formula; space group; case; functional; result; observed
alpha-GeTe; R3m; -; DFT (PBEsol); "lattice constant a 4.163 Å; c-axis length 10.48 Å; density 6.338 g/cc; mean nearest-neighbour (NN) spacing 2.829 Å; shortest center-to-vertex distance in the Ge coordination polyhedron 2.829 Å; distance from germanium to the furthest atom in its first coordination sphere 3.129 Å"; a = 4.156, c = 10.663 Å (rhombohedral, hexagonal axes), density 6.2 g/cm³
Li2NbOsS6; R-3; under 2 GPa; DFT (PBEsol); "lattice constant a 6.044 Å; c-axis length 15.75 Å; density 4.893 g/cc; mean nearest-neighbour (NN) spacing 2.348 Å; shortest center-to-vertex distance in the Nb coordination polyhedron 2.409 Å; distance from niobium to the furthest atom in its first coordination sphere 2.409 Å"; -
ScGaAlN3; Imm2; (001) biaxial strain, ε = +1%; DFT (PBE); "lattice constant a 3.057 Å; cell length b 4.431 Å; c-axis length 9.002 Å; density 5.003 g/cc; mean nearest-neighbour (NN) spacing 2.094 Å; shortest center-to-vertex distance in the Ga coordination polyhedron 2.078 Å"; -
Mn2FeTe3; R32; (0001) biaxial strain, ε = -2.25%; DFT (PBE); "lattice constant a 7.097 Å; c-axis length 17.11 Å; density 7.324 g/cc; mean nearest-neighbour (NN) spacing 2.697 Å; shortest center-to-vertex distance in the Fe coordination polyhedron 2.643 Å; distance from iron to the furthest atom in its first coordination sphere 3.261 Å"; -
barium manganese trioxide; R3m; (0001) biaxial strain, ε = +3%; DFT (r2SCAN); "lattice constant a 5.836 Å; c-axis length 20.67 Å; density 5.890 g/cc; mean nearest-neighbour (NN) spacing 2.112 Å; shortest center-to-vertex distance in the Ba coordination polyhedron 2.908 Å; distance from barium to the furthest atom in its first coordination sphere 2.985 Å"; unstrained BaMnO3 (β, hexagonal, P63/mmc): density 6.07 g/cm³ (pycnometry)
tetragonal tungstic oxide; P4/ncc; (001) biaxial strain, ε = +2.4%; DFT (r2SCAN); "lattice constant a 5.346 Å; c-axis length 7.877 Å; density 6.841 g/cc; mean nearest-neighbour (NN) spacing 1.825 Å; shortest center-to-vertex distance in the W coordination polyhedron 1.744 Å; distance from tungsten to the furthest atom in its first coordination sphere 1.906 Å"; "unstrained WO3 (P21/c): density 7.16 g/cm³ (crystalline, approximate); unstrained WO3 (P4/ncc): a = 5.288, c = 7.863 Å (diffraction)"
Eu3CoTa2O9; P-3m1; -; PBE+U; "lattice constant a 5.709 Å; c-axis length 7.043 Å"; -
FeNiSe2; P-3m1; -; DFT (PBEsol); "lattice constant a 3.594 Å; c-axis length 5.117 Å; density 7.907 g/cc; mean nearest-neighbour (NN) spacing 2.420 Å"; -
Mg3ZnCd2S3Se3; Cm; -; DFT (r2SCAN); "lattice constant a 7.129 Å; cell length b 12.37 Å; c-axis length 7.108 Å; density 3.912 g/cc; mean nearest-neighbour (NN) spacing 2.459 Å; lattice angle β of the conventional cell 109.4 deg"; -
CoPt2Ni2Si4; P3m1; -1% [0001] uniaxial strain; DFT (PBE); "lattice constant a 3.948 Å; c-axis length 9.527 Å; density 8.766 g/cc; mean nearest-neighbour (NN) spacing 2.309 Å; shortest center-to-vertex distance in the Si coordination polyhedron 2.195 Å; distance from silicon to the furthest atom in its first coordination sphere 2.662 Å"; -
germanium(II) sulfide; R3m; (0001) biaxial strain, ε = -3%; rev-vdW-DF2; "lattice constant a 3.684 Å; c-axis length 10.27 Å; density 4.319 g/cc; mean nearest-neighbour (NN) spacing 2.512 Å; shortest center-to-vertex distance in the Ge coordination polyhedron 2.512 Å; distance from germanium to the furthest atom in its first coordination sphere 2.512 Å"; unstrained GeS (amorphous): density 3.31 g/cm³ (freshly precipitated powder)
Ti2V2Pt4B7; I4/mmm; -; DFT (PBE); "lattice constant a 11.39 Å; c-axis length 5.145 Å"; -
ordered In0.6Ga0.4N; Cm; +1.5% [010] uniaxial strain; DFT (PBEsol); "lattice constant a 11.26 Å; cell length b 3.424 Å; c-axis length 8.282 Å; density 6.662 g/cc; mean nearest-neighbour (NN) spacing 2.010 Å; shortest center-to-vertex distance in the In coordination polyhedron 2.138 Å"; -
Ca4GeBr4; P-43m; -; DFT (PBEsol); "lattice constant a 6.772 Å; density 2.955 g/cc; mean nearest-neighbour (NN) spacing 2.910 Å"; -
ordered CuTe0.5Se0.5; P-6m2; -; DFT (PBE); "lattice constant a 4.053 Å; c-axis length 5.368 Å; density 7.257 g/cc; mean nearest-neighbour (NN) spacing 2.645 Å"; -
ordered PbHf0.5Ti0.5O3; P4mm; -1% [001] uniaxial strain; DFT (PBEsol); "lattice constant a 5.644 Å; c-axis length 4.146 Å; density 9.261 g/cc; mean nearest-neighbour (NN) spacing 2.046 Å; shortest center-to-vertex distance in the Hf coordination polyhedron 1.986 Å; distance from hafnium to the furthest atom in its first coordination sphere 2.161 Å"; -